Task: estimate the DFT-PBE result for Ba2BiTaO6 [C2/m].
Answer: a-axis lattice constant 10.53 Å, cell length b 6.093 Å, unit-cell parameter c 6.152 Å, volumetric mass density 7.835 g cm⁻³, average nearest-neighbour interatomic distance 2.185 Å and cell angle beta (conventional cell) 125.2 degrees

When CdS (F-43m) is measured, the highest zone-centre phonon is 246 cm⁻¹ (film, 4.1 nm, 100 K, in situ resonant Raman).
Task: estimate the DFT-PBEsol result for wurtzite cadmium sulfide [P6₃mc] (-1.2% equibiaxial strain in (0001)) (remark: without LO-TO splitting).
Answer: ω_max(Γ) 302 cm⁻¹

Q: What does r2SCAN+rVV10 give for SnGeSSe [Pmc2₁]?
A: The average electron effective mass is 0.34 m_e.

Q: What does DFT-r2SCAN give for Ca2CrNiO5 [Ima2]?
A: The net spin moment is 0.4 μB per atom.

Q: What does PET-OMat-S+D3(BJ) (machine-learned potential) give for ZnCdS₂ [Ima2] (-1.5% equibiaxial strain in (100))?
A: The total energy per atom referenced to zero strain is 3.297 meV/atom and the mean in-plane stress σ_∥ (positive = tensile) is -1.597 GPa.

When LiBGeO4 (I-4) is measured, the volume is 9.99 Å³/atom (diffraction).
Task: estimate the DFT-PBEsol result for LiBGeO₄ [I-4].
Answer: mean atomic volume 10 Å³/atom

Q: What does MACE-MPA-0 (machine-learned potential) give for NbTaLi₂O₆ [R3]?
A: The formation energy from the elements is -2.8 eV per atom.

Task: estimate the DFT-PBE result for Ga₃In₂N₂As₃ [Imm2] (+1% uniaxial deformation along [100]).
Answer: a-axis lattice constant 3.919 Å, cell length b 3.879 Å, unit-cell parameter c 26.77 Å, volumetric mass density 5.643 g cm⁻³, average nearest-neighbour interatomic distance 2.324 Å and distance from arsenic to the closest atom in its first coordination shell 2.441 Å

Q: What does DFT-PBEsol give for Mg₂HgSeTe₂ [P3m1] (+1.2% equibiaxial strain in (0001))?
A: The mean atomic volume is 32 Å³/atom.

Task: estimate the DFT-r2SCAN result for a 2D form of WTaSe₄.
Answer: average nearest-neighbour interatomic distance 2.552 Å, distance between the outermost atomic planes 3.365 Å, a-axis lattice constant 3.404 Å, cell length b 5.895 Å and mean Ta-site bond distance (CN = 6) 2.583 Å

Experimentally, NbP (non-centrosymmetric body-centred tetragonal (NbAs type), I41md) has a highest zone-centre phonon of 389.2 cm⁻¹ (single crystal, 300 K, polarized micro-Raman).
Q: What does PET-OMAD-S (machine-learned potential) give for niobium phosphide [P-6m2] (remark: without LO-TO splitting)?
A: The ω_max(Γ) is 364 cm⁻¹.

Task: estimate the DFT (LDA) result for Hg₂SrAs₂ [P-3m1].
Answer: mean density of states in a window of roughly ±0.2 eV centred on E_F 0.068 states/eV per atom

In experiments on NaBr (cubic, Fm-3m), the formation enthalpy is -1.87 eV/atom (298 K).
Task: estimate the AM05 result for sodium bromide [P6₃/mmc] (relaxed from P-62m).
Answer: formation energy from the elements -1.5 eV per atom

Task: estimate the DFT-HSE06 result for AlScYN₃ [P2/c] (at 15 GPa).
Answer: theoretical direct band gap 1.220 eV

Task: estimate the GFN1-xTB (tight binding) result for GeSi2 [Imm2] (-0.8% biaxial strain in the (001) plane).
Answer: mean atomic volume 23 Å³/atom

Q: What does MS2 give for hexagonal iron telluride [P6₃/mmc]?
A: The net spin moment is 0.7 μB per atom.

Task: estimate the r2SCAN+D3(BJ) result for Sn5S3Se7 [P3m1] (+1.5% biaxial strain in the (0001) plane).
Answer: out-of-plane strain normal to (0001) -1.314 %

Q: What does DFT-PBEsol give for HfSnO₂S [P4/mmm]?
A: The average electron effective mass is 0.12 m_e.

Q: What does DFT-PBE give for Zn₂Mg₂Si₄P₃N₅ [P1]?
A: The mean atomic volume is 14 Å³/atom.

In experiments on FeCl2 (R-3m), the volume is 21.91 Å³/atom (diffraction).
Q: What does DFT (LDA) give for FeCl2 [R-3m]?
A: The mean atomic volume is 18 Å³/atom.

Q: What does DFT-PBE give for In2GaAlO6 [R3] (-2.4% uniaxial strain along [1-100])?
A: The average transverse strain is 0.782 %.

Task: estimate the MACE-MPA-0 (machine-learned potential) result for NbVBa₂O₆ [P4/mmm] (remark: without LO-TO splitting).
Answer: ω_max(Γ) 609 cm⁻¹

Task: estimate the AM05 result for MoTa₅C₃N₃ [Imm2] (remark: doubtful: it includes the strain energy of another functional's geometry).
Answer: formation energy from the elements -0.7 eV per atom

As measured, MgTe (P63mc) has a = 4.53, c = 7.34 Å (wurtzite) and a density of 3.86 g/cm³ (wurtzite, calculated (X-ray) density).
Q: What does DFT-PBE give for wurtzite magnesium telluride [P6₃mc]?
A: The a-axis lattice constant is 4.609 Å, the unit-cell parameter c is 7.500 Å, the volumetric mass density is 3.657 g cm⁻³, the average nearest-neighbour interatomic distance is 2.817 Å, the distance from tellurium to the closest atom in its first coordination shell is 2.817 Å and the first-shell Te bond distance (max.) is 2.823 Å.